Simulation summary

rock-salt SrS (Fm-3m) was studied in GGA-PBE, where its cell volume per atom equals 27.8 A^3/atom. As measured, it has a volume of 27.14 Å³/atom (diffraction).
Within PBE0, HoMnO3 (P63cm) (remark: 4f moments left out) is found to have a spin magnetic moment of Mn of 3.23 Bohr magnetons. Experimentally, it has an ordered moment of 3.5 μB (hexagonal YMnO3 type, for Mn, neutron diffraction).
Within revPBE, B1 YSb is found to have a unit-cell parameter a of 6.247 Å. As measured, YSb (Fm-3m) has a = 6.163 Å (rock salt, powder XRD refinement).
TlSe-type TlInSe<sub>2</sub> was studied in vdW-DF3-opt2, where its enthalpy of formation equals -0.51 eV per atom.
Within revPBE, V2AlC MAX phase (P63/mmc) is found to have a longitudinal sound speed of 8.39 km/s, a transverse sound velocity of 5.19 km/s and a θ<sub>D</sub> of 740 K. As measured, it has a longitudinal speed of sound of 7.989 km/s (polycrystal, ultrasonic speeds of sound), a transverse speed of sound of 4.913 km/s (polycrystal, ultrasonic speeds of sound) and a Debye temperature of 681 K (211 MAX phase, calorimetric).
the rubidium copper zirconium selenide RbCuZrSe<sub>3</sub> (#63) was studied in HSEsol, where its unit-cell parameter a equals 3.872 Å, its unit-cell parameter b equals 15.142 Å and its c-axis length equals 10.100 Å. Experiment gives RbCuZrSe3 (Cmcm) a = 3.895 Å (single crystal, 293 K, single-crystal X-ray diffraction, on the paper's own axes).
the europium boride EuB<sub>6</sub> (#221) was studied in HSEsol, where its cell volume per atom equals 10.2 A^3/atom. As measured, EuB6 (Pm-3m) has a volume of 10.51 Å³/atom (diffraction).
C15 LaPt<sub>2</sub> (#227) was studied in optB88-vdW, where its net spin moment equals 0.00 Bohr magnetons per atom.
Within PBE+D3, corundum-type Mg4Ta2O9 (P-3c1) is found to have a high-frequency dielectric constant ε<sub>∞</sub> of 3.82.
Cu12Sb4S13 (I-43m) was studied in vdW-DF3-opt2, where its net spin moment equals 0.00 Bohr magnetons per atom.
Within GGA-PBEsol, wulfenite (PbMoO4) (I41/a) is found to have an elastic modulus C<sub>33</sub> of 95.6 GPa, an elastic modulus C<sub>44</sub> of 25.5 GPa and an elastic modulus C<sub>66</sub> of 40.2 GPa. Experimentally, it has a C33 of 93.2 GPa (single crystal), a C44 of 26.4 GPa (experiment of Gabrielyan 1975) and a C66 of 33.7 GPa (wulfenite, 298 K).
Within PBEsol, at 300 K with vibrations, on the crystal relaxed again in that, α-MoSi<sub>2</sub> (#139) is found to have a cell volume per atom of 13.4 A^3/atom. When it is measured, the volume is 13.42 Å³/atom (diffraction).
Within MS2, Ba<sub>3</sub>Dy<sub>2</sub>P<sub>4</sub>S<sub>16</sub> (#60) is found to have an enthalpy of formation of -1.31 eV per atom.
Within B3LYP, LaAu (Pnma) is found to have a cell volume per atom of 29.2 A^3/atom.
Within r²SCAN, MgSiO<sub>3</sub> ilmenite is found to have a unit-cell parameter a of 4.731 Å and a c-axis length of 13.562 Å. When it is measured, a = 4.722, c = 13.56 Å (ilmenite, hexagonal setting, powder X-ray diffraction).
D022 TaPd<sub>3</sub> was studied in GGA-PBEsol, where its enthalpy of formation equals -0.53 eV per atom. Experimentally, TaPd3 (I4/mmm) has a formation enthalpy of -144.4 kJ/mol (direct synthesis calorimetry at 1473 K).